Simulation summary

Task: estimate the r2SCAN+SOC result for Al4Pt7Sn (Cm) (dopants close together) (remark: doubtful: it includes the strain energy of another functional's geometry).
Answer: E_int of the pair (< 0 for attraction) 0.886 eV

Task: estimate the r2SCAN meta-GGA result for Ta2Sr4PN5 (P1) (dopants close together).
Answer: E_int of the pair (< 0 for attraction) -0.649 eV

Q: What does vdW-DF2 give for a neutral Cs interstitial in CsMnVCl6 (P312) (27-atom cell)?
A: The DOS near EF (about ±0.4 eV) is 0.332 states/eV per atom, the spin polarization near the Fermi level is 100 %, the net spin magnetic moment per cell is 22 Bohr magnetons and the largest local magnetic moment (spin contribution) is 4.514 Bohr magnetons.

Q: What does PBEsol+DMFT give for Ga3RhCa (I4mm)?
A: The computed band gap Eg is 0.00 eV.

Q: What does DFT (PBEsol) give for V2Zr(10-10) surface (P63/mmc) (film 4.5 angstroms in thickness)?
A: The DOS near EF (about ±0.2 eV) is 1.376 states/eV per atom.

Q: What does HSE06 hybrid DFT give for Y_Pt (q = 0) (next to 4 Cu, 5 Pt and 3 Y) in Cu5Pt5Y2 (Pmmm) (24-atom supercell, referenced to the pure elements) (remark: doubtful: it includes the strain energy of another functional's geometry)?
A: The formation enthalpy is 0.92 eV.

Task: estimate the PET-OMAD-S (machine-learned potential) result for Sr4RbCs3Sb4 (I4mm).
Answer: formation energy -0.80 eV/atom

Task: estimate the r2SCAN meta-GGA result for a sheet of CoO2 (R-3m) (4 layers).
Answer: net spin moment 0.33 μB per atom

Q: What does r2SCAN meta-GGA give for PtRh2Ru(100) surface (I-4m2) (film 5.7 angstroms in thickness)?
A: The specific surface energy is 2.65 J/m2.

Task: estimate the DFT (PBEsol) result for V_In (q = 0) in a sheet of NbInO3 (supercell of 30 atoms) (remark: doubtful: differences from other cells or methods may come from unequal k-meshes, smearings or other settings).
Answer: largest local magnetic moment (spin contribution) 0.158 Bohr magnetons

Task: estimate the r2SCAN meta-GGA result for Br_B in tetragonal dichromium boride (sublattice concentration 1/8).
Answer: DOS near EF (about ±0.4 eV) 0.805 states/eV per atom

Task: estimate the r2SCAN+SOC result for the (11-20) surface of La2Pd2SiAs (P-6m2) (4.3 Å film).
Answer: DOS near EF (about ±0.2 eV) 0.707 states/eV per atom

Task: estimate the HISS result for Au2Nb(11-20) surface (P6/mmm) (film 9.2 angstroms in thickness) (remark: doubtful: it includes the strain energy of another functional's geometry).
Answer: specific surface energy 2.11 J/m2

Task: estimate the HSE06 hybrid DFT result for P_N (site 3 of 3) in MoMg3N4 (Pmn21) (sublattice concentration 1/16).
Answer: computed largest energy gap near the Fermi level 3.215 eV and computed HOMO-LUMO gap 3.215 eV

Task: estimate the r2SCAN+SOC result for the (11-20) surface of Sc2Pd3Sn2 (R3m) (11.3 Å film).
Answer: electron work function 3.99 eV

Q: What does r2SCAN meta-GGA give for the (10-10) surface of Hf2ZrMo3N6 (P-62m) (13.2 Å film)?
A: The specific surface energy is 2.32 J/m2.

Q: What does mBEEF give for Se_S (3-fold site) in Mn3LiS4F2 (P-3m1) (sublattice concentration 1/12) (remark: doubtful: it includes the strain energy of another functional's geometry)?
A: The ΔE_sub is 0.20 eV.

Task: estimate the PBEsol+DMFT result for Fe2ErSi2 (I4/mmm) (remark: 4f levels left out).
Answer: computed band gap Eg 0.00 eV

Task: estimate the DFT (PBEsol) result for V_Pt (q = 0) (next to 1 Pt and 4 Sb) in Pt2BaSb2 (C2/m) (40-atom supercell, referenced to the pure elements).
Answer: formation enthalpy 0.62 eV

Q: What does r2SCAN+rVV10 give for Al substituting for B in tetragonal Fe2B (I4/mcm) (1 in 8)?
A: The DOS near EF (about ±0.4 eV) is 0.473 states/eV per atom, the spin polarization near the Fermi level is -47.79 % and the largest local magnetic moment (spin contribution) is 2.590 Bohr magnetons.

Task: estimate the DFT (PBEsol) result for ordered W1.5Mo0.5C (P2/m).
Answer: DOS near EF (about ±0.4 eV) 0.509 states/eV per atom

Q: What does HSE06 hybrid DFT give for tetragonal lead titanium oxide?
A: The a-axis lattice constant is 3.808 Å.
Measurements on PbTiO3 (P4mm) find a = 3.904, c = 4.157 Å (295 K, experimental ambient value quoted from Joseph et al.).

Task: estimate the DFT (PBEsol) result for Zn_Cd (q = 0) (next to 3 S and 1 Te) in Zn2Cd2S3Te (Pm) (32-atom supercell, referenced to the pure elements).
Answer: formation enthalpy -0.30 eV

Q: What does DFT (PBEsol) give for Pd4MoV (P4/mmm)?
A: The computed band gap Eg is 0.00 eV.

Q: What does PBEsol+D3(BJ) give for a neutral Ga-on-As antisite in GaAl2AsSb2 (Cm) (36-atom cell, from the pure elements) (remark: doubtful: it includes the strain energy of another functional's geometry)?
A: The formation enthalpy is 2.26 eV.

Task: estimate the r2SCAN meta-GGA result for Ge substituting for Sn in Ag2HgSnSTe3 (Cm) (1 in 4).
Answer: ΔE_sub 0.41 eV

Task: estimate the DFT-LDA result for TiNa2O3(001) surface (C2/c) (film 10.0 angstroms in thickness) (remark: doubtful: it includes the strain energy of another functional's geometry).
Answer: specific surface energy 1.11 J/m2

Q: What does DFT (PBEsol) give for the (110) surface of Zr3GeO (Cmcm) (6.7 Å film)?
A: The electron work function is 3.53 eV.

Q: What does rev-vdW-DF2 give for MoWPt6Cu4 (I4/mmm) (remark: doubtful: it includes the strain energy of another functional's geometry)?
A: The ΔE_mix vs. P4/mmm MoPt3Cu2 and P4/mmm WPt3Cu2 is -1.500 meV per atom.

Task: estimate the HSE06 hybrid DFT result for V_Ca (q = 0) (14-fold site) in In2Au3PdCa2 (P3m1) (supercell of 32 atoms).
Answer: DOS near EF (about ±0.4 eV) 0.380 states/eV per atom

Task: estimate the r2SCAN meta-GGA result for ordered Sn0.2Ge0.4Si0.4(110) surface (C2/m) (H-capped slab of thickness 8.0 Å).
Answer: valence band maximum below the vacuum level 4.96 eV

Q: What does PBEsol+DMFT give for SnMnNa2Se4 (P-4)?
A: The largest local d moment surviving at long times in the paramagnet is 4.784 Bohr magnetons and the max. instantaneous d moment is 4.806 Bohr magnetons.